r²SCAN predicts that ScAuSi in P-6m2 has an atomic volume of 17.7 Å^3/atom. Measurements on ScAuSi (P-6m2) find a volume of 17.42 Å³/atom (diffraction).
r²SCAN gives NbSi31 in I-43m, No. 217 an atomic volume of 20.5 Å^3/atom.
r2SCAN+rVV10 gives In3Sc in I4/mmm, No. 139 an atomic volume of 22.6 Å^3/atom. When In3Sc (Pm-3m) is measured, the volume is 22.18 Å³/atom (diffraction).
r2SCAN+rVV10 predicts that CaRhSn2 in Cmcm has an atomic volume of 21.9 Å^3/atom.
r²SCAN predicts that AuScGe in P63mc, No. 186 has an atomic volume of 18.6 Å^3/atom. In experiments on it, the volume is 18.34 Å³/atom (diffraction).
r²SCAN predicts that HfZrOs2 in Fm-3m has an atomic volume of 17.3 Å^3/atom.
r2SCAN+rVV10 predicts that AlB2-type niobium diboride has an atomic volume of 9.2 Å^3/atom.
r2SCAN+rVV10 gives PbRhLi2 in F-43m, No. 216 an atomic volume of 15.9 Å^3/atom.